DFT results

When tetragonal UBiTe (space group I4/mmm) is calculated with r²SCAN+rVV10, the E_form is -0.79 eV per atom. When monoclinic BiAcRa₂O₆ (space group C2/m) is calculated with r²SCANh, the E_form is -2.49 eV per atom. When tetragonal CuKO (space group I4/mmm) is calculated with DFT-r2SCAN, the E_form is -1.09 eV per atom. We ran DFT-r2SCAN on CaCdBi2 (space group I4/mmm) and found that its E_form is -0.50 eV per atom. When YMnIn (space group Cmcm) is calculated with DFT-r2SCAN, the E_form is -0.38 eV per atom. We ran DFT-HSE06 on Lu4Hf3N4S6 (space group Pm) and found that its E_form is -1.97 eV per atom. When orthorhombic FeCo₂S₄ (space group Imma) is calculated with DFT-r2SCAN, the E_form is -0.48 eV per atom. When orthorhombic BeFeV₂P₂ (space group Pccm) is calculated with r²SCAN+rVV10, the E_form is -0.62 eV per atom. We ran r²SCAN+rVV10 on rhombohedral NdRbS₂ (space group R3̄m) and found that its E_form is -2.14 eV per atom. When tetragonal PbSiAs₂ (space group I4̄2d) is calculated with DFT-r2SCAN, the E_form is -0.01 eV per atom. When orthorhombic Ag₃Sb (space group Pmmn) is calculated with DFT-r2SCAN, the E_form is 0.04 eV per atom. Experimentally, it has a formation enthalpy of 0.841 kJ/mol (extrapolated from 350–500 K, at 298 K, by a solid-state galvanic cell). When TiNb (space group Pm-3m) is calculated with DFT-PBE, the E_form is 0.08 eV per atom. We ran r²SCAN+rVV10 on PtTe (space group R-3m) and found that its E_form is -0.33 eV per atom. We ran DFT-PBE on orthorhombic FeLi₃N₂ (space group Ibam) and found that its E_form is -0.45 eV per atom. When ZnPN (space group Cc) is calculated with HSEsol, the E_form is -0.35 eV per atom. When cubic FeHgRbF₆ (space group F4̄3m) is calculated with r²SCAN+U, the E_form is -2.39 eV per atom. We ran DFT-r2SCAN on orthorhombic CoBaO₃ (space group P2₁2₁2₁) and found that its E_form is -1.92 eV per atom. When triclinic VRuNa₂O₆ (space group P1) is calculated with DFT-r2SCAN, the E_form is -1.88 eV per atom. When SrLaN2 (space group C2/m) is calculated with DFT-r2SCAN, the E_form is -1.06 eV per atom. When rhombohedral ThLaS₂ (space group R3̄m) is calculated with DFT-r2SCAN, the E_form is -2.23 eV per atom. We ran DFT-HSE06 on trigonal BiPb₂CsF₈ (space group P3̄m1) and found that its E_form is -2.45 eV per atom. We ran r²SCANh on rhombohedral RhNaS₂ (space group R3̄m) and found that its E_form is -1.00 eV per atom. When rhombohedral FeCuK₂O₄ (space group R3̄m) is calculated with r²SCAN+U, the E_form is -1.36 eV per atom. When monoclinic VCrAlO₇ (space group P2₁) is calculated with DFT-r2SCAN, the E_form is -2.36 eV per atom.